{"formula": "NbMoS₄", "sg": "P-3m1, no. 164", "case": "-0.8% biaxial strain in the (0001) plane", "xc": "r2SCAN+rVV10", "remark": "doubtful: the average over energy may be far from the value at the Fermi level itself, and can even change the other way", "DOS within ~0.4 eV of EF [states/eV per atom]": 0.336}
{"formula": "Cu₃O₂Se", "sg": "P-6m2, no. 187", "case": "at 7.5 GPa", "xc": "GGA-PBEsol", "average volume per atom [Å³ per atom]": 12.6}
{"formula": "Li2HfO3", "sg": "C2/m", "case": "+2% biaxial strain in the (001) plane", "xc": "GGA-PBEsol", "energy relative to the unstrained structure [meV per atom]": 8.335, "average in-plane normal stress (+ tensile, − compressive) [GPa]": 6.046}
{"formula": "In₂GaPAs₂", "sg": "P-4m2, no. 115", "case": "-1% biaxial strain in the (001) plane", "xc": "GGA-PBEsol", "lattice strain perpendicular to the (001) planes [%]": 1.023}
{"formula": "Ni₃Fe", "sg": "C2/m, no. 12", "xc": "PW91", "net spin moment [μB/atom]": 1.14, "expt.": "Ni3Fe (Cu3Au type, Pm-3m): saturation moment per atom = 1.2 μB (ordered, approximate)"}
{"formula": "ordered IrGe₀.₁₂₅Si₀.₈₇₅", "sg": "R3, no. 146", "xc": "GGA-PBE", "E_form [eV atom⁻¹]": -0.52}
{"formula": "In₆Te₇", "sg": "P2₁/m, no. 11", "case": "at 6 GPa", "xc": "PET-OMat-S (machine-learned potential)", "average volume per atom [Å³ per atom]": 28.0}
{"formula": "MnTe", "sg": "Cmcm, no. 63", "xc": "GGA-PBEsol", "DOS within ~0.4 eV of EF [states/eV per atom]": 0.704, "maximum spin magnetic moment on a single atom [Bohr magnetons]": 3.404, "expt.": "MnTe (NiAs type, P63/mmc): ordered moment = 5 μB (for Mn)"}
{"formula": "fluorite TiO2", "sg": "Fm-3m", "xc": "GGA-PBEsol", "calculated direct band gap [eV]": 1.815, "expt.": "TiO2 (anatase, I41/amd): smallest direct gap = 3.5 eV"}
{"formula": "Ta₅Pt₃Si₈", "sg": "Pm, no. 6", "xc": "r²SCAN", "average volume per atom [Å³ per atom]": 15.1}
{"formula": "MnZnOS", "sg": "P3m1, no. 156", "xc": "HSE03", "calculated energy gap [eV]": 1.50}
{"formula": "ordered Cd₀.₅Hg₀.₅Cl₂", "sg": "P-4m2, no. 115", "xc": "PBE+D3(BJ)", "average volume per atom [Å³ per atom]": 26.4}
{"formula": "Mg₂TiGeO₆", "sg": "R3, no. 146", "case": "+1.2% biaxial strain in the (0001) plane", "xc": "GGA-PBEsol", "unit-cell parameter a [Å]": 5.077, "unit-cell parameter c [Å]": 13.66, "density [g/cm^3]": 4.333, "mean nearest-neighbour distance [Å]": 1.914, "minimum first-shell coordination distance d_min of Ge [Å]": 1.863, "longest Ge–X distance (X = first-shell neighbor) [Å]": 2.000}
{"formula": "MoSe₂", "case": "2D sheet", "xc": "PET-MAD-S 1.6 (machine-learned potential)", "remark": "without LO-TO splitting", "ω_max(Γ) [cm-1]": 351}
{"formula": "KMgH3", "sg": "Pm-3m", "case": "+0.75% biaxial strain in the (001) plane", "xc": "SevenNet-l3i5 (machine-learned potential)", "lowest zone-center optical phonon frequency (negative if imaginary) [cm-1]": 168.4}
{"formula": "TiIr₃O₈", "sg": "Cmmm, no. 65", "case": "+1% uniaxial strain along [001]", "xc": "GGA-PBE", "calculated energy gap [eV]": 0.00}
{"formula": "α-Sn", "xc": "MACE-MPA-0 (machine-learned potential)", "average volume per atom [Å³ per atom]": 35.8, "expt.": "volume = 34.19 Å³/atom (diffraction)"}
{"formula": "WS₂", "case": "2D sheet, +4.5% uniaxial strain along a shortest lattice vector", "xc": "MACE-MPA-0 (machine-learned potential)", "energy relative to the unstrained structure [meV per atom]": 22.73, "2D uniaxial stress σ (positive in tension) [N/m]": 5.170}
{"formula": "beta-Cr₂N", "xc": "MACE-MPA-0 (machine-learned potential)", "average volume per atom [Å³ per atom]": 9.3, "expt.": "volume = 9.97 Å³/atom (diffraction)"}
{"formula": "Cd₂Ga₂O₅", "sg": "P-3m1, no. 164", "case": "at 6 GPa", "xc": "rev-vdW-DF2", "average volume per atom [Å³ per atom]": 11.2}
{"formula": "Pt₃HgO₆", "sg": "Cmmm, no. 65", "xc": "AM05", "remark": "doubtful: it includes the strain energy of another functional's geometry", "E_form [eV atom⁻¹]": -0.56}
{"formula": "SnSi₅C₆", "sg": "R3, no. 146", "case": "+1.6% biaxial strain in the (0001) plane", "xc": "PBE+D3(BJ)", "hole effective mass mh* harmonically averaged over directions [m_0]": 0.616}
{"formula": "BaSrZr2O6", "sg": "P4/mmm", "case": "at 3 GPa", "xc": "MACE-MPA-0+D3(BJ) (machine-learned potential)", "average volume per atom [Å³ per atom]": 14.6}
{"formula": "ordered In₀.₇₅Ga₀.₂₅Te", "sg": "Pm, no. 6", "xc": "r2SCAN+D3(BJ)", "mean distance d_avg of the 3 nearest atoms from the Te site [Å]": 2.804}
{"formula": "Hf₂WSiC₄", "sg": "P3m1, no. 156", "case": "at 4 GPa", "xc": "r²SCAN", "average volume per atom [Å³ per atom]": 13.4}
{"formula": "In2GaAs3", "sg": "I-4m2", "case": "+2.4% biaxial strain in the (001) plane, other dimensions held", "xc": "PET-OMat-S (machine-learned potential)", "remark": "without LO-TO splitting", "ω_max(Γ) [cm-1]": 216}
{"formula": "Zn2SnGeO6", "sg": "R3", "case": "-1.2% biaxial strain in the (0001) plane", "xc": "DFT-LDA", "average in-plane normal stress (+ tensile, − compressive) [GPa]": -5.256}
{"formula": "Li₂H₂AsCl", "sg": "Pmm2, no. 25", "xc": "PET-OMat-S (machine-learned potential)", "lowest zone-center optical phonon frequency (negative if imaginary) [cm-1]": -1789}
{"formula": "Sm₂YCdZn₄", "sg": "R-3m, no. 166", "case": "-3% uniaxial strain along [0001]", "xc": "GGA-PBE", "DOS within ~0.2 eV of EF [states/eV per atom]": 1.816, "spin polarisation of the electronic states near the Fermi level [%]": 69.66, "maximum spin magnetic moment on a single atom [Bohr magnetons]": 5.574}
{"formula": "SmCo2ZnGa", "sg": "P4/nmm", "xc": "GGA-PBE", "average volume per atom [Å³ per atom]": 16.5}
{"formula": "CdPTe3", "sg": "C2/m", "case": "-1.5% uniaxial strain along [100]", "xc": "PBE+D3(BJ)", "remark": "doubtful: the gap is so narrow that the bands may be inverted", "conduction-band effective mass [m_0]": 0.32}
{"formula": "TiSn₃S₃Se₅", "sg": "P3m1, no. 156", "case": "-0.5% biaxial strain in the (0001) plane", "xc": "PBE+D3(BJ)", "unit-cell parameter a [Å]": 3.688, "unit-cell parameter c [Å]": 23.68, "density [g/cm^3]": 5.329, "mean nearest-neighbour distance [Å]": 2.612, "minimum first-shell coordination distance d_min of Sn [Å]": 2.592, "longest Sn–X distance (X = first-shell neighbor) [Å]": 2.689}